In the lab, MoO3 (orthorhombic alpha-MoO3, Pnma) shows a smallest direct gap of 3.2 eV (nanostructure, diffuse reflectance spectroscopy). HSE06 predicts that MoO3 in P4/nmm has a calculated minimum vertical gap between the valence and conduction bands of 0.82 eV.
HSE06 predicts that ClI3Zr2 in No. 11 has a calculated minimum vertical gap between the valence and conduction bands of 0.51 eV.
HSE06 predicts that Sr6Lu17AgO32 in Pm has a calculated minimum vertical gap between the valence and conduction bands of 4.63 eV, a calculated density of 8.85 g/cm3 and a decomposition energy (negative if stable) of 33 meV atom⁻¹.
PBE gives CaHN in No. 129 a calculated minimum vertical gap between the valence and conduction bands of 1.61 eV.